First-principles data

Q: What does DFT-r2SCAN give for Ta7Nb8PbC16 (space group P-1)?
A: The volume is 11.5 Å³ per atom.

In the lab, BaAs2 (Pc) shows a volume of 28.99 Å³/atom (diffraction).
Q: What does r2SCAN+rVV10 give for BaAs2 (space group P21/m, no. 11)?
A: The volume is 28.8 Å³ per atom.

Task: estimate the DFT-r2SCAN result for NbMnPd6 (space group P4/mmm).
Answer: volume 15.2 Å³ per atom

Q: What does DFT-r2SCAN give for YSc2S4 (space group Cmcm)?
A: The volume is 20.3 Å³ per atom.